Calculated properties

At the r2SCAN+rVV10 level, Ba2Mn3Sb2O2 [I4/mmm] shows an atomic volume of 21.5 A^3/atom.
According to DFT-r2SCAN, NbCrH7 [C2/c] has a transport spin polarization for the optimal current direction of 0.0 %, a maximum altermagnetic spin splitting of 0.00 eV, an average altermagnetic spin splitting of 0.000 eV and a stabilization energy of the best altermagnetic state over the best non-altermagnetic state of -53.2 meV per magnetic atom.
According to DFT-r2SCAN, KSrRu4As4 [P4/mmm] has an atomic volume of 20.8 A^3/atom.
According to DFT-r2SCAN, TiO2 [I-42d] has an atomic volume of 12.1 A^3/atom. Experiment gives TiO2 (P42/mnm) a volume of 10.40 Å³/atom (diffraction).
At the DFT-PBE level, NaScSe2 [R-3m] shows a crystallographic density Dx of 4.00 g/cm^3, a decomposition energy (negative if stable) of -115 meV per atom and a cohesive energy of 4.20 eV/atom.
At the DFT-r2SCAN level, Sr3Mn4Rh2As6 [I4/mmm] shows a largest local moment of 3.88 μB, a magnetic polarization J of 0.00 T, a Fermi-level spin polarization magnitude of 0.0 % and an energy advantage of parallel spin alignment over the best alternative arrangement of -422 meV per magnetic atom.
At the r2SCAN+U level, Ba2TiReO6 [Pmma] shows a decomposition energy (negative if stable) of 9 meV per atom.
According to r2SCAN+rVV10, WOI3 [P42/mnm] has a crystallographic density Dx of 6.39 g/cm^3, a decomposition energy (negative if stable) of -20 meV per atom and a cohesive energy of 3.89 eV/atom.
According to r2SCAN+U, Cs2FeScO4 [Pc] has a formation energy per atom of -2.36 eV/atom.
According to DFT-r2SCAN, BaPd4Ge4 [I4/m] has a net spin moment of 0.00 μ_B/atom.
At the DFT-r2SCAN level, TaNi2Be3 [P6/mmm] shows a formation energy per atom of -0.39 eV/atom.
At the DFT-PBE level, HoTa3WC5 [P63mc] shows a crystallographic density Dx of 13.50 g/cm^3, a decomposition energy (negative if stable) of 75 meV per atom and a density of states at the Fermi energy of 0.26 per eV per atom.
At the r2SCAN+rVV10 level, K2ScInSe4 [P2/m] shows a net spin moment of 0.00 μ_B/atom.
At the DFT-r2SCAN level, RbLiB2O4 [P21] shows a crystallographic density Dx of 2.88 g/cm^3, a decomposition energy (negative if stable) of 52 meV per atom and a cohesive energy of 5.71 eV/atom.
According to DFT-HSE06, NaAgTe [P63/mmc] has a calculated band gap of 1.07 eV.
According to DFT-r2SCAN, La5Ni8Cu4 [I-4m2] has a calculated band gap of 0.00 eV.
According to DFT-PBE, TaWB2 [Amm2] has an atomic volume of 10.9 A^3/atom.
At the the RPA on the volume (on PBEsol's orbitals) level, chalcopyrite copper aluminum disulfide [I-42d] shows a V0 (RPA) of 18.55 A^3/atom. Experiment gives it a volume of 18.57 Å³/atom (diffraction).
According to DFT-HSE06, CsFe(CO3)2 [R-3] has a formation energy per atom of -1.64 eV/atom.
At the DFT-HSE06 level, Ba3Ag3Bi2Sb [P-6m2] shows a crystallographic density Dx of 7.09 g/cm^3.
At the DFT-r2SCAN level, Mn2Fe2GaN5 [C2] shows a crystallographic density Dx of 5.44 g/cm^3, a decomposition energy (negative if stable) of 96 meV per atom, a cohesive energy of 4.58 eV/atom and a density of states at the Fermi energy of 0.41 per eV per atom.
According to r2SCAN+rVV10, KSb4F13 [I4/m] has a net spin moment of 0.00 μ_B/atom.
At the DFT-r2SCAN level, Y2CuO4 [I4/mmm] shows a calculated band gap of 0.34 eV.
According to DFT-r2SCAN, K2Lu2MnO5 [R3m] has a formation energy per atom of -2.79 eV/atom.
According to DFT-r2SCAN, PaOs [Cmcm] has a net spin moment of 0.00 μ_B/atom.
At the DFT-r2SCAN level, CoNi4Zn2Al3 [P4/mmm] (no spin) shows a formation energy per atom of -0.47 eV/atom.
According to r2SCAN+U, KAcFe2O6 [Fm-3m] has a net spin moment of 0.80 μ_B/atom.
At the DFT-r2SCAN level, Ca2Pd2In [P4/mbm] shows a G of 23 GPa and a Young's modulus E of 62 GPa.
According to DFT-r2SCAN, MnTiN2 [I41/amd] has a crystallographic density Dx of 5.69 g/cm^3, a decomposition energy (negative if stable) of 25 meV per atom, a cohesive energy of 5.61 eV/atom and a density of states at the Fermi energy of 0.30 per eV per atom.
At the DFT-r2SCAN level, FeB-type LaCu shows a formation energy per atom of -0.16 eV/atom.
According to DFT-PBEsol, ScZr2CS2 [P63mc] has a calculated band gap of 0.00 eV.
At the r2SCAN+rVV10 level, lead hydroxide [P21] shows an atomic volume of 11.8 A^3/atom.